r2SCAN gives La2Pt3GeSi4 (space group P-4m2, tetragonal) a states at Fermi level with spin-orbit coupling of 0.28 per eV per atom.

r2SCAN gives Sc3Zr3RhTe2 (space group P-62m, hexagonal) a reflectance (450 nm) of 43 %, a reflectance (550 nm) of 51 %, a reflectance (633 nm) of 52 % and a reflectance (650 nm) of 52 %.

r2SCAN predicts that LaCo2P2 (space group P4/nmm, tetragonal) has a net moment of 0.17 μB/atom. In experiments on LaCo2P2 (I4/mmm), the net moment is 0.184 μB/atom (at 2 K, from Arrott plots of the magnetisation, on a single crystal).

r2SCAN predicts that Ca3Ag4Sn4 (space group Immm, orthorhombic) has an interband ε2 (3 eV) of 11 and an interband ε2 (5 eV) of 5.1.

r2SCAN predicts that Sc2Rh5GeB2 (space group P4/mbm, tetragonal) has an interband ε2 (3 eV) of 14 and an interband ε2 (5 eV) of 13.

r2SCAN+U predicts that Mn3Si3O10 (space group C2/c, monoclinic) has a mean Bader charge (Mn) of 1.78 e, a mean Bader charge (Si) of 3.32 e and a mean Bader charge (O) of -1.53 e.

r2SCAN gives La2Pd4InSi3 (space group P-4m2, tetragonal) a quadrupole coupling size (In) of 186 MHz and a highest NQR line (In) of 31.0 MHz.

r2SCAN gives SrNiAl4Si2 (space group P4/mmm) a colour CIELAB (L*) of 77, a colour CIELAB (a*) of -1, a colour CIELAB (b*) of -2 and a colour CIELAB (C*) of 2.

r2SCAN predicts that BaGe2O2N2 (space group Pbcn, orthorhombic) has a distance to the next valence band of 0.00 eV.

r2SCAN gives Y3Ni3Al (space group Cmcm, orthorhombic) a colour CIELAB (L*) of 79, a colour CIELAB (a*) of -1, a colour CIELAB (b*) of 2 and a colour CIELAB (C*) of 2.

r2SCAN gives Cr2Ni6Pt (space group C2/m, monoclinic) a states at the Fermi level of 1.13 per eV per atom.

r2SCAN predicts that BaZnIn3 (space group I-4m2, tetragonal) has an interband ε2 (0.5 eV) of 45, an interband ε2 (0.75 eV) of 18, an interband ε2 (1 eV) of 16, an interband ε2 (1.25 eV) of 18, an interband ε2 (1.5 eV) of 23 and an interband ε2 (2 eV) of 23.